First-principles data

When Cd5ZnSe5Te (#1) is calculated with WC, the theoretical largest gap near EF is 0.460 eV and the theoretical E_gap (HOMO-LUMO) is 0.460 eV.

When MgLaRhSi2 (#119) is calculated with PBEsol+DMFT, the theoretical band gap is 0.0 eV.

We ran PBEsol on Ba4SbTe2Br (#139) and found that its average volume per atom is 41 Å³/atom.

When Nb8CN3 (#164) is calculated with PBEsol+DMFT, the max. long-lived d moment (PM state) is 0.090 Bohr magnetons and the maximum equal-time d-shell moment is 1.684 Bohr magnetons.

When YNiF5 (#15) is calculated with HSE06 (remark: not the ground state), the closest atom–atom distance is 1.962 Å.

When the Cl_At⁰ defect in La2Cl5At (#6) (32-atom cell, chemical potentials of the pure elements) is calculated with PBEsol, the E_f is -1.4 eV.

When Sr2In (#139) is calculated with r2SCAN, the mean density of states in a window of roughly ±0.4 eV centred on EF is 0.687 states/eV per atom.

When the Va_B⁰ defect (site 2 of 5) in InB5P3As3 (#8) (36-atom cell, chemical potentials of the pure elements) is calculated with r2SCAN, the E_f is 0.2 eV.

We ran PBEsol on the Va_N⁰ defect (next to 4 Cr, 1 Ti and 1 Zr) in CrTiZrN3 (#107) (30 atoms/cell) and found that its mean density of states in a window of roughly ±0.4 eV centred on EF is 0.443 states/eV per atom, its spin polarisation near the Fermi level is -2.17 %, its net magnetic moment of the simulation cell (spin only) is 10.75 Bohr magnetons and its maximum spin magnetic moment on a single atom is 2.104 Bohr magnetons.

When Ti4CuGaN2 (#187) is calculated with PET-OMat-S (machine-learned potential), the lowest optical phonon frequency at Γ (imaginary shown as negative) is 81.88 cm⁻¹.

When the In_Ga defect in SrAu2ZnGa (#119) (1 out of 5) is calculated with r2SCAN, the ΔE_sub is 0.1 eV.

When the NaCl-type KBr (001) surface (film thickness 13.1 Å) is calculated with WC, the theoretical lowest direct band-gap energy E_dir is 4.446 eV. In the lab, bulk KBr (Fm-3m) shows an optical gap of 6.7 eV (lowest absorption peak).

When ScIn2Ga2N5 (#8) is calculated with HSE06, the average electron effective mass is 0.22 mₑ.

We ran PBEsol on the C_N defect in Ba6PdN (#148) (1 out of 4) and found that its mean density of states in a window of roughly ±0.4 eV centred on EF is 1.066 states/eV per atom.

We ran HSE06 on TlMnVCl6 (#149) and found that its maximum spin magnetic moment on a single atom is 4.567 Bohr magnetons.

When O substituting for N in Hf4CN (I41md) (1 in 6) is calculated with HSE06, the mean density of states in a window of roughly ±0.4 eV centred on EF is 0.347 states/eV per atom.

When LiMgPtSb (F-43m) is calculated with r2SCAN, the mean density of states in a window of roughly ±0.2 eV centred on EF is 0.089 states/eV per atom.

We ran r2SCAN+rVV10+SOC on the Y3Pt2AgIn3 (10-10) surface (#189) (film thickness 13.3 Å) and found that its work function φ is 3.6 eV.

We ran r2SCAN on Sc4Ru2PdGa (#166) and found that its lattice parameter a is 4.583 Å and its c-axis length is 22.61 Å.

When the Rh_Pt defect (site 2 of 2) in SnPt4S10 (#2) (1 out of 8) is calculated with r2SCAN, the theoretical largest gap near EF is 0.846 eV and the theoretical E_gap (HOMO-LUMO) is 0.000 eV.

We ran r2SCAN on La4Ni4Ge2AsP (#44) and found that its E_f is -1.0 eV per atom.

When the rutile GeO2 (100) surface (film thickness 4.4 Å) is calculated with HSE06@PBE, the theoretical lowest direct band-gap energy E_dir is 4.502 eV. In the lab, bulk GeO2 (rutile, P42/mnm) shows a band gap of 4.68 eV.

When the Mg4HfAg5 (110) surface (#123) (film thickness 9.0 Å) is calculated with PBEsol, the surface energy γ is 1.1 J/m².

We ran PBEsol on NaAlSnPbO6 (#146) and found that its bulk elastic modulus is 130 GPa.